Calculated properties

Crystal & Symmetry & experiment & Functional & Formation enthalpy [eV atom⁻¹] \\
\hline
NbLu$_{3}$O$_{7}$ & P-1, #2 & - & DFT-r2SCAN & -3.60 \\
Ca2FeO3Cl & P4/nmm & - & r²SCAN+U & -2.63 \\
melanothallite (Cu$_{2}$OCl$_{2}$) & - & formation enthalpy -384.6 kJ/mol (298 K) & DFT-r2SCAN & -0.76 \\
MnCu$_{2}$SiSe$_{4}$ & Pmn2$_{1}$, #31 & - & DFT-r2SCAN & -0.51 \\
monoclinic K$_2$TiS$_3$ & C2/c & - & r²SCAN+rVV10 & -1.60 \\
FeZnP$_{2}$O$_{7}$ & P-1, #2 & - & r²SCAN+U & -2.25 \\
Ca$_{2}$Se$_{3}$O$_{8}$ & P-1, #2 & - & DFT-r2SCAN & -1.76 \\
Zr3Ni4Sb4 & I-42m & - & DFT-r2SCAN & -0.73 \\
In$_{2}$Te$_{5}$ (diindium pentatelluride) & C2/m, #12 & In2Te5 (phase not stated): formation enthalpy -175.3 kJ/mol (298.15 K) & r²SCAN+rVV10 & -0.30 \\
La$_{2}$N$_{2}$S & C2/c, #15 & - & DFT-r2SCAN & -1.79 \\
Sr$_{3}$TeSe$_{2}$ & P-3m1, #164 & - & r²SCAN+rVV10 & -2.26 \\
Zn$_{2}$MgP$_{2}$ & P-3m1, #164 & - & DFT-r2SCAN & -0.49 \\
InF$_{3}$ (indium(III) fluoride) & R-3c, #167 & formation enthalpy -1189 kJ/mol & DFT-r2SCAN & -2.80 \\
trechmannite AgAsS$_{2}$ & - & - & DFT-r2SCAN & -0.18 \\
TiMnSr$_{4}$O$_{8}$ & Cmmm, #65 & - & r²SCAN+U & -3.07 \\
Ga$_{2}$Te$_{3}$ (digallium tritelluride) & Imm2, #44 & Ga2Te3 (F-43m): formation enthalpy -199 kJ/mol, or -0.4125 eV/atom (298 K, calorimetry) & r²SCAN+rVV10 & -0.37 \\